First-principles data

crystal; space group; case; method; remark; calculated band gap [eV]; experiment
ordered Cd0.75Hg0.25SbAs0.75P0.25; R3m; -; HISS; -; 0.00; -
B2 CoAl; Pm-3m; +1.5% shear strain between [001] and [110]; AM05; -; 0.00; unstrained CoAl (Pm-3m): band gap 0 eV (metallic, no gap)
MgPb2Sn2Se5; R3m; on the lattice of MgCd2Sn2Se5; optB86b-vdW; -; 0.00; -
ordered Ga0.5Al0.5N; P3m1; +2.4% biaxial strain in the (10-10) plane, other dimensions held; DFT-HSE06; -; 3.71; -
Al3N2As; P6_3mc; -; DFT-HSE06; -; 0.00; -
HfTi3Si2C6; P3m1; -1.5% biaxial strain in the (0001) plane; DD-PBE0; -; 0.95; -
YInO3; Pnma; +2.25% shear strain between [001] and [010]; DFT-HSE06; -; 4.29; unstrained YInO3 (P63cm): band gap 3.8 eV (powder, diffuse reflectance edge)
VMo2Co9; P-3m1; -; DFT-PBEsol; -; 0.00; -
GdSiO; C2/m; +2% uniaxial strain along [11-20]; r²SCANh; doubtful: the k-points may have missed a band edge, or a crossing of bands; 1.15; -
TlMgYCl6; P312; -; DFT-HSE06; -; 5.72; -
Ba4Zn2As3P; Cm; -; PBEsol0; -; 1.84; -
SrGeSO6; P312; -; DD-r²SCANH; -; 7.47; -
KZn4Sb3; P4/mmm; -; DFT-HSE06; -; 0.00; -
Ca2LaTaO6; C2/m; -; DFT-HSE06; -; 4.92; -
Ag2O3; Fdd2; -2% biaxial strain in the (100) plane; DFT-HSE06; -; 1.96; -
CaMgY4O8; Amm2; -; DFT-r2SCAN; -; 3.76; -
ScCu2GaO4; P-3m1; at 12 GPa; DFT-HSE06; -; 2.87; -
Hf3Co3Ni3In2Ga; Imm2; -; DFT-HSE06; -; 0.00; -
ordered ZrCu2Si0.5Ge1.5; Amm2; -; DFT-r2SCAN; -; 0.00; -
MgPt2In; P4/mmm; -; rev-vdW-DF2; -; 0.00; -
VSn2S5Se; P3m1; on the lattice of ZrSn2S5Se; r²SCAN+D3(BJ); -; 0.00; -
zinc-blende BeSe; -; +3% biaxial strain in the (001) plane, other dimensions held; DFT-r2SCAN; -; 3.02; unstrained BeSe (F-43m): band gap 4.0 eV
TiMnTe4; P-3m1; at 0.5 GPa; rev-vdW-DF2; -; 0.00; -
ordered Sn0.25Si0.75; P-4m2; at 0.5 GPa; PBEsol+SOC; -; 0.00; -